DFT results

compound	symmetry	case	method	remark	result	experiment
AuBaSi	#194	-	r2SCAN meta-GGA	-	magnetization M 0.00 μB/atom	-
GaSb grown in a hydrogen ambient (10^−3 bar, 700 °C, anion share 0.6) with Zn at a doping level of 10^20.2 cm⁻³ and given a post-growth anneal at 350 °C	-	-	HSE (33% exact exchange) defect energies in mass action	in holes, at the solubility limit	log10 doping limit (cm⁻³) 20.54	-
CaF₇P	#2	-	a calculation of Ce³⁺'s light (PBEsol ΔSCF and a learned potential's force constants)	-	width of each of the two Ce³⁺ emission bands at 300 K 183 meV	-
La₃N₆V₂	#139	-	r2SCAN meta-GGA	-	magnetization M 0.00 μB/atom	-
h⁺ in Al₂O₃ (corundum) at +1% and −2% strain	-	-	HSE with exact exchange tuned to Koopmans' condition for each design	-	polaron stabilization energy 0.645 eV; vertical trap depth 2.48 eV; residual energy after hole removal 0.000 eV	-
β-Cu2HgI4	I-42m	-	HSE06 hybrid DFT	-	computed Eg 1.78 eV	Cu2HgI4 (I-42m): band gap 1.96 eV (film, optical measurement)
Li₂O₃Si	#36	-	r2SCAN meta-GGA	-	computed Eg 6.07 eV	-
Ga₂Ni₄O₁₇Sr₆	#20	spin-restricted	r2SCAN+U	-	heat of formation -2.08 eV atom⁻¹	-